Computed values

PBEsol predicts that IrRb$_{4}$O$_{4}$ in #12 has a volume per atom of 21.1 Å3/atom.

r2SCAN+D4 predicts that MgCa$_{2}$N$_{2}$ in #9 has a volume per atom of 16.0 Å3/atom.

LDA gives CuGaSTe in P-3m1 a volume per atom of 21.5 Å3/atom.

PBEsol predicts that monoclinic Cu2GeS3 in Cc has a volume per atom of 17.9 Å3/atom.

SevenNet-0 (machine-learned potential) predicts that YZn2 in Imma has a volume per atom of 20.2 Å3/atom.

rev-vdW-DF2 predicts that alpha-MgCl2 in R-3m has a volume per atom of 22.2 Å3/atom. Experimentally, MgCl2 (R-3m) has a volume of 21.88 Å³/atom (diffraction).

HSE06 gives LiHg2BSe4 in I-4 (-3% biaxial strain in the (001) plane) a volume per atom of 22.3 Å3/atom.

HSE06 gives HgCuAgGeS$_{4}$ in #82 a volume per atom of 21.7 Å3/atom.

PBEsol predicts that wurtzite-derived Mg$_{2}$PN$_{3}$ (+1% (100) biaxial strain) has a volume per atom of 11.0 Å3/atom. As measured, unstrained Mg2PN3 (Cmc21) has a volume of 10.87 Å³/atom (diffraction).

BEEF-vdW predicts that Be3HgS3Se in R3m has a volume per atom of 17.9 Å3/atom.

HSE06 predicts that ordered CdGeAs$_{0.5}$P$_{1.5}$ in #5 has a volume per atom of 23.2 Å3/atom.

PET-MAD-S 1.6 (machine-learned potential) gives Hf$_{2}$Ge in #140 (uniaxial strain ε = +0.5% along [110]) a volume per atom of 19.2 Å3/atom.

BLYP predicts that RuTa$_{2}$N in #187 has a volume per atom of 14.3 Å3/atom.

LDA gives modified-fluorite ruthenium oxide a volume per atom of 9.1 Å3/atom. In the lab, RuO2 (P42/mnm) shows a volume of 10.46 Å³/atom (diffraction).

r2SCAN predicts that Sn$_{3}$Ga$_{3}$Au$_{2}$CuZr$_{3}$ in #2 has a volume per atom of 18.8 Å3/atom.

AM05 gives AlIn$_{2}$N$_{3}$ in #156 (uniaxial strain ε = -1.5% along [0001]) a volume per atom of 13.7 Å3/atom.